Calculated properties

formula & space group & system & theory & volume [Å³/atom] & experiment \\
\hline
PbIn3Ag3Sb & Pm, no. 6 & - & PET-MAD-S 1.6 (machine-learned potential) & 24.4 & - \\
Nb2WHf2N5 & Immm, no. 71 & - & PBE & 11.0 & - \\
CdScGe & P63mc, no. 186 & - & r²SCAN & 19.7 & - \\
VTaO5 & P2/m, no. 10 & - & r²SCAN & 15.2 & VTaO5 (Pnma): volume 16.19 Å³/atom (diffraction) \\
Zr5Hf2CN6 & Cm, no. 8 & -1.2% isotropic strain within the (001) plane & PET-OMat-S (machine-learned potential) & 12.0 & - \\
ordered AlP0.5As0.5 & R3m, no. 160 & - & PET-MAD-S 1.6 (machine-learned potential) & 21.7 & - \\
Ti3Mo3Co7 & R3m & - & EAM (force field) & 13.8 & - \\
InAgCs2Br3Cl3 & Cmmm, no. 65 & - & PBEsol & 30.9 & - \\